First-principles data

LDA run on orthorhombic AgCNS, -1% biaxial strain parallel to (001) finished: volume = 18.2 Å³ per atom [experiment: unstrained AgCNS (Pnnm): volume 20.16 Å³/atom (diffraction)]